Simulation summary

1. Si2GeC (#115): GGA-PBE calculated density 3.816 g cm⁻³, mean nearest-neighbor separation 2.082 Å, average distance from C to its 4 nearest neighbors 2.002 Å, average distance from Ge to its 4 nearest neighbors 2.324 Å
2. SnTiSiO6 (#1): GGA-PBE calculated density 3.147 g cm⁻³, mean nearest-neighbor separation 1.736 Å, unit-cell edge length a 5.279 Å, b-axis length 5.395 Å, c-axis lattice parameter 5.968 Å, average distance from Si to its 4 nearest neighbors 1.650 Å
3. Sr2CeSnO6 (#123): GGA-PBEsol calculated density 5.833 g cm⁻³, mean nearest-neighbor separation 2.246 Å, unit-cell edge length a 5.959 Å, c-axis lattice parameter 4.249 Å, average distance from Sr to its 12 nearest neighbors 2.989 Å
4. Ge2Sb2SeS4 (#8): DFT-LDA calculated density 4.901 g cm⁻³, mean nearest-neighbor separation 2.576 Å, unit-cell edge length a 12.18 Å, b-axis length 5.421 Å, c-axis lattice parameter 8.561 Å, β angle of the conventional unit cell 134.4 °
5. ordered Al0.25Ga0.75P0.5As0.5 (#42): GGA-PBE calculated density 4.184 g cm⁻³, mean nearest-neighbor separation 2.417 Å, unit-cell edge length a 7.949 Å, b-axis length 7.949 Å, c-axis lattice parameter 11.25 Å, average distance from Al to its 4 nearest neighbors 2.429 Å
6. Ti3CrFe4S8 (P-3m1): GGA-PBE calculated density 4.823 g cm⁻³, mean nearest-neighbor separation 2.427 Å, unit-cell edge length a 6.695 Å, c-axis lattice parameter 5.991 Å, average distance from Ti to its 6 nearest neighbors 2.464 Å, average distance from Cr to its 6 nearest neighbors 2.426 Å
7. Na6Li2HfO6 (P1): GGA-PBEsol calculated density 3.908 g cm⁻³, mean nearest-neighbor separation 2.099 Å, unit-cell edge length a 5.844 Å, b-axis length 5.916 Å, c-axis lattice parameter 6.778 Å, average distance from Li to its 4 nearest neighbors 2.082 Å
8. Zr3Cu3AuPb2 (#189): GGA-PBEsol calculated density 10.71 g cm⁻³, mean nearest-neighbor separation 2.661 Å, unit-cell edge length a 6.677 Å, c-axis lattice parameter 4.321 Å, average distance from Cu to its 6 nearest neighbors 2.632 Å, average distance from Au to its 6 nearest neighbors 2.632 Å
9. ordered In0.5Ga0.5Sb0.25As0.75 (#6): GGA-PBE calculated density 5.246 g cm⁻³, mean nearest-neighbor separation 2.587 Å, unit-cell edge length a 7.466 Å, b-axis length 4.301 Å, c-axis lattice parameter 14.32 Å, β angle of the conventional unit cell 100.0 °
10. Sc2AlIn2GaN6 (#5): DFT-LDA calculated density 6.497 g cm⁻³, mean nearest-neighbor separation 2.114 Å, unit-cell edge length a 5.394 Å, b-axis length 9.432 Å, c-axis lattice parameter 5.300 Å, β angle of the conventional unit cell 108.5 °
11. CaAgAs (#189): r²SCAN calculated density 5.771 g cm⁻³, mean nearest-neighbor separation 2.830 Å, unit-cell edge length a 7.204 Å, c-axis lattice parameter 4.281 Å, average distance from As to its 9 nearest neighbors 2.919 Å [observed: a = 7.204, c = 4.27 Å (hexagonal P-62m, powder XRD)]
12. Y3InP2N2 (#123): r²SCAN calculated density 5.233 g cm⁻³, mean nearest-neighbor separation 2.624 Å, unit-cell edge length a 5.248 Å, c-axis lattice parameter 5.433 Å, average distance from N to its 6 nearest neighbors 2.655 Å, average distance from P to its 6 nearest neighbors 2.655 Å
13. LaYH6O6 (P-6): GGA-PBEsol calculated density 4.299 g cm⁻³, mean nearest-neighbor separation 1.192 Å, unit-cell edge length a 6.365 Å, c-axis lattice parameter 3.632 Å, average distance from Y to its 15 nearest neighbors 2.558 Å, average distance from La to its 15 nearest neighbors 2.663 Å
14. Al5InP3As3 (#8): r²SCAN calculated density 3.495 g cm⁻³, mean nearest-neighbor separation 2.404 Å, unit-cell edge length a 20.74 Å, b-axis length 3.989 Å, c-axis lattice parameter 6.912 Å, β angle of the conventional unit cell 109.5 °
15. Ta2NbV3N6 (#174): GGA-PBEsol calculated density 9.269 g cm⁻³, mean nearest-neighbor separation 1.973 Å, unit-cell edge length a 5.042 Å, c-axis lattice parameter 5.628 Å, average distance from Ta to its 6 nearest neighbors 2.131 Å, average distance from Nb to its 6 nearest neighbors 2.120 Å
16. Au2PTe3I2 (#6): GGA-PBEsol calculated density 7.814 g cm⁻³, mean nearest-neighbor separation 2.753 Å, unit-cell edge length a 4.507 Å, b-axis length 4.010 Å, c-axis lattice parameter 12.49 Å, β angle of the conventional unit cell 92.44 °
17. ordered BeSiAs0.5P1.5 (#6): GGA-PBEsol calculated density 2.948 g cm⁻³, mean nearest-neighbor separation 2.182 Å, unit-cell edge length a 6.275 Å, b-axis length 3.648 Å, c-axis lattice parameter 6.324 Å, β angle of the conventional unit cell 109.6 °
18. ordered Ba0.25Sr0.75FI (#107): GGA-PBE calculated density 4.418 g cm⁻³, mean nearest-neighbor separation 2.850 Å, unit-cell edge length a 6.134 Å, c-axis lattice parameter 19.66 Å, average distance from Ba to its 4 nearest neighbors 2.697 Å, average distance from Sr to its 4 nearest neighbors 2.532 Å
19. ordered YTa0.5Nb0.5O4 (#3): GGA-PBEsol calculated density 6.652 g cm⁻³, mean nearest-neighbor separation 1.973 Å, unit-cell edge length a 5.099 Å, b-axis length 5.406 Å, c-axis lattice parameter 5.283 Å, β angle of the conventional unit cell 96.48 °
20. BaPbTi2O6 (#107): GGA-PBEsol calculated density 7.018 g cm⁻³, mean nearest-neighbor separation 2.042 Å, unit-cell edge length a 5.556 Å, c-axis lattice parameter 8.222 Å, average distance from Pb to its 8 nearest neighbors 2.672 Å, average distance from Ba to its 8 nearest neighbors 2.768 Å
21. Mg3As2P4 (#215): GGA-PBEsol calculated density 2.878 g cm⁻³, mean nearest-neighbor separation 2.512 Å, unit-cell edge length a 5.848 Å, average distance from As to its 4 nearest neighbors 2.532 Å
22. InGa2Al3As5P (#8): GGA-PBEsol calculated density 4.428 g cm⁻³, mean nearest-neighbor separation 2.437 Å, unit-cell edge length a 14.98 Å, b-axis length 4.023 Å, c-axis lattice parameter 9.583 Å, β angle of the conventional unit cell 105.8 °
23. Cs2SnBr5Cl (#107): GGA-PBEsol calculated density 4.388 g cm⁻³, mean nearest-neighbor separation 2.846 Å, unit-cell edge length a 7.585 Å, c-axis lattice parameter 10.78 Å, mean nearest-neighbor distance dNN(Cl) 2.462 Å, mean nearest-neighbor distance dNN(Br) 2.621 Å
24. Co3Ni3Sn4Te3S (#8): GGA-PBEsol calculated density 8.243 g cm⁻³, mean nearest-neighbor separation 2.409 Å, unit-cell edge length a 10.61 Å, b-axis length 5.337 Å, c-axis lattice parameter 9.262 Å, β angle of the conventional unit cell 107.3 °
25. ZrSi2N4 (Pm): GGA-PBE calculated density 3.881 g cm⁻³, mean nearest-neighbor separation 1.801 Å, unit-cell edge length a 7.857 Å, b-axis length 3.087 Å, c-axis lattice parameter 7.864 Å, β angle of the conventional unit cell 114.1 °
26. LiBiHf2O6 (#146): GGA-PBEsol calculated density 8.691 g cm⁻³, mean nearest-neighbor separation 2.078 Å, unit-cell edge length a 5.581 Å, c-axis lattice parameter 14.21 Å, average distance from Hf to its 3 nearest neighbors 2.024 Å
27. Ge2TeSe (Pm): GGA-PBEsol calculated density 6.005 g cm⁻³, mean nearest-neighbor separation 2.681 Å, average distance from Te to its 6 nearest neighbors 2.913 Å, average distance from Se to its 6 nearest neighbors 2.906 Å
28. Mn4Co3NiAl4Si4 (#215): GGA-PBE calculated density 6.231 g cm⁻³, mean nearest-neighbor separation 2.428 Å, unit-cell edge length a 5.646 Å, average distance from Co to its 8 nearest neighbors 2.436 Å, average distance from Ni to its 8 nearest neighbors 2.473 Å
29. ordered ZnSi0.5Ge0.5P2 (#82): GGA-PBE calculated density 3.712 g cm⁻³, mean nearest-neighbor separation 2.309 Å, unit-cell edge length a 5.456 Å, c-axis lattice parameter 10.68 Å, average distance from Ge to its 4 nearest neighbors 2.354 Å, average distance from Si to its 4 nearest neighbors 2.272 Å
30. ordered PbSe0.25S0.75 (#221): GGA-PBE calculated density 7.460 g cm⁻³, mean nearest-neighbor separation 3.034 Å, unit-cell edge length a 6.068 Å, average distance from Se to its 6 nearest neighbors 3.034 Å, average distance from S to its 6 nearest neighbors 3.034 Å
31. Ba2MoWO8 (I-4): GGA-PBE calculated density 5.387 g cm⁻³, mean nearest-neighbor separation 1.961 Å, unit-cell edge length a 5.696 Å, c-axis lattice parameter 12.97 Å, average distance from W to its 4 nearest neighbors 1.804 Å, average distance from Mo to its 4 nearest neighbors 1.785 Å
32. Mg3ZnCd2Te6 (P31m): GGA-PBEsol calculated density 4.778 g cm⁻³, mean nearest-neighbor separation 2.724 Å, unit-cell edge length a 7.826 Å, c-axis lattice parameter 7.396 Å, average distance from Zn to its 4 nearest neighbors 2.641 Å, average distance from Cd to its 4 nearest neighbors 2.824 Å